Computed values

Ni2AuAg (Fm-3m) by PBEsol+SOC → electronic density of states near the Fermi level (within about 0.2 eV) 1.377 states/eV per atom, max. atomic spin moment m_s 0.204 Bohr magnetons, maximum magnitude of the site-projected orbital moment 0.025 Bohr magnetons
β-silicon nitride, under 9 GPa by r²SCAN (remark: without LO-TO splitting) → maximum zone-center phonon frequency (no LO-TO splitting) 1110 cm⁻¹; vs experimental value: Si3N4 (beta, P63/m) at ambient pressure: highest zone-centre phonon 1045 cm⁻¹ (ceramic, 300 K, micro-Raman)
ScPdGa5 (P4/mmm) by r²SCAN → volume per atom 17.2 Å³/atom
ordered Sc0.4In0.4Al0.2N (R-3m) by r²SCAN → enthalpy of formation -1.05 eV atom⁻¹
TaPt (Pmma), +2% strain along the [001] axis, no transverse cell relaxation by r²SCAN → frequency of the lowest Γ-point optical mode (negative values denote imaginary frequencies) 51.40 cm⁻¹
ScAgCr2O8 (I-4m2), under 7.5 GPa by HSE06 → calculated band gap E_g 1.69 eV
ordered AgCuAl2.5In1.5 (Fmm2) by LDA (remark: doubtful: it includes the strain energy of another functional's geometry) → ΔH_mix relative to AgCuIn4 (P4/mmm) and AgCuAl4 (P4/mmm) 46.06 meV/atom
Ti3Cu4Si2 (P-62m) by vdW-DF3-opt1 → volume per atom 13.4 Å³/atom
TiPtAu (P4/nmm) by LDA (VWN) → electronic density of states near the Fermi level (within about 0.2 eV) 0.437 states/eV per atom
LiTaSe3 (R3c) by r2SCAN+D3(BJ)-ATM → electron effective mass 0.42 mₑ
BiGaO2S (P4mm) by SevenNet-l3i5 (machine-learned potential) → volume per atom 16.5 Å³/atom
Hf2TiSSe5 (Cm), under 1.5 GPa by rVV10 → frequency of the lowest Γ-point optical mode (negative values denote imaginary frequencies) -74.35 cm⁻¹
ordered GaTeBr0.5I0.5 (Cm) by r2SCAN+D3(BJ) (remark: without LO-TO splitting) → maximum zone-center phonon frequency (no LO-TO splitting) 288 cm⁻¹
Ga2AlAs3 (Cmc2_1) by optB88-vdW (remark: doubtful: it includes the strain energy of another functional's geometry) → enthalpy of formation -0.40 eV atom⁻¹
PdAu (Cm) by PET-MAD-S 1.6 (machine-learned potential) → highest phonon frequency at q = 0 for the cell used in the calculation 177.4 cm⁻¹, mixing enthalpy (reference states: Pd and Au, both in space group P63/mmc) -74.78 meV/atom
M-type lutetium tantalate by AM05 (remark: doubtful: it includes the strain energy of another functional's geometry) → enthalpy of formation -3.30 eV atom⁻¹
Sc2TiAlO (P4/mmm) by LDA (remark: doubtful: it includes the strain energy of another functional's geometry) → enthalpy of formation -1.58 eV atom⁻¹
ordered EuHf0.5Zr0.5P2 (P2/m) by HSE06 (remark: not the ground state) → calculated band gap E_g 0.00 eV
hafnium silicate (HfSiO4) (I4_1/amd), under 5 GPa by r²SCAN → volume change -1.955 %
Ti6PdSn2 (P-62m) by HSEsol → volume per atom 17.3 Å³/atom
Na2YBiTe4 (P2/m) by LDA → calculated band gap E_g 1.28 eV
Heusler LiIrGa2 by PET-OMAD-S (machine-learned potential) → enthalpy of formation -0.50 eV atom⁻¹
ordered AlAs0.2Sb0.8 (R3m), -0.8% isotropic strain within the (0001) plane by HSE03 → calculated band gap E_g 0.95 eV
Ta2MoIr (Fm-3m), on the lattice of Ta2NbIr by r²SCAN (remark: without LO-TO splitting) → maximum zone-center phonon frequency (no LO-TO splitting) 224 cm⁻¹
Ni6InSb (P-6m2) by PET-OMat-S (machine-learned potential) → frequency of the lowest Γ-point optical mode (negative values denote imaginary frequencies) 87.09 cm⁻¹
CaIrRuGe2 (I-4m2) by HSE06 → compression modulus 125 GPa
Ba2Ag (I4/mcm) by r²SCAN → crystallographic density D_x 4.826 g cm⁻³, average nearest-neighbor distance ⟨d_NN⟩ 3.561 Å, lattice parameter a 8.204 Å, unit-cell parameter c 7.822 Å, mean distance between the barium site and the 4 closest atoms 3.561 Å
GaAlAs2 (P3m1), +1.5% biaxial strain in the (0001) plane by PBEsol → strain energy E_s 4.766 meV/atom, average in-plane stress (tensile positive) 2.314 GPa
aluminum thiophosphate (AlPS4) (I-4) by r2SCAN+D4 (remark: doubtful) → harmonic average of the effective mass of holes over crystal directions 0.954 mₑ
Zr2V3Ir (R-3m) by SevenNet-l3i5 (machine-learned potential) → VRH shear modulus G 17.29 GPa, polycrystalline Young's modulus (Hill) 50.31 GPa, C11 193.3 GPa, C12 170.2 GPa, C13 174.6 GPa, C33 259.2 GPa
Cu3O (P-31m), at 3 GPa by SevenNet-l3i5 (machine-learned potential) (remark: doubtful: it relaxed to a cell whose proportions differ from the given one's by over 8%) → frequency of the lowest Γ-point optical mode (negative values denote imaginary frequencies) 104.3 cm⁻¹
Y2O (P6_3mc) by MS-PBEl → volume per atom 20.8 Å³/atom